First-principles data

According to DFT-r2SCAN, an α-Gd(20-23) slab has a work function Φ of 3.21 eV. In experiments on Gd (P63/mmc), the work function is 3.1 eV.

At the DFT-r2SCAN level, Sc4Mg5 (No. 139) shows a magnetic moment per atom of 0.00 μ_B/atom.

According to r²SCAN, from the optical spectrum, Hf2Ti3C4 (No. 12) has a free-carrier plasma frequency ωp of 3.42 eV.

According to DFT-r2SCAN, a Ti2V2Ni(107) slab (No. 139) (NSP calculation) has a work function Φ of 4.26 eV.